Calculated properties

Crystal & Space group & Method & Result & experimental value \\
\hline
In2AlP3 & Cmcm & DFT-LDA & mean density of states in a window of roughly ±0.4 eV centred on E_F 0.437 states/eV per atom & - \\
manganese aluminum (MnAl) & P4/mmm & DFT (PBEsol) & lattice parameter a 2.732 Å; unit-cell edge length c 3.415 Å; theoretical density 5.335 g/cm³; mean nearest-neighbour (NN) spacing 2.579 Å; shortest Mn–neighbor distance in the first coordination shell 2.579 Å; maximum distance from Mn to its first-shell neighbors 2.732 Å & a = 2.773, c = 3.608 Å (powder, synchrotron X-ray diffraction); MnAl (τ (L1_0), P4/mmm): density 5.2 g/cm³ \\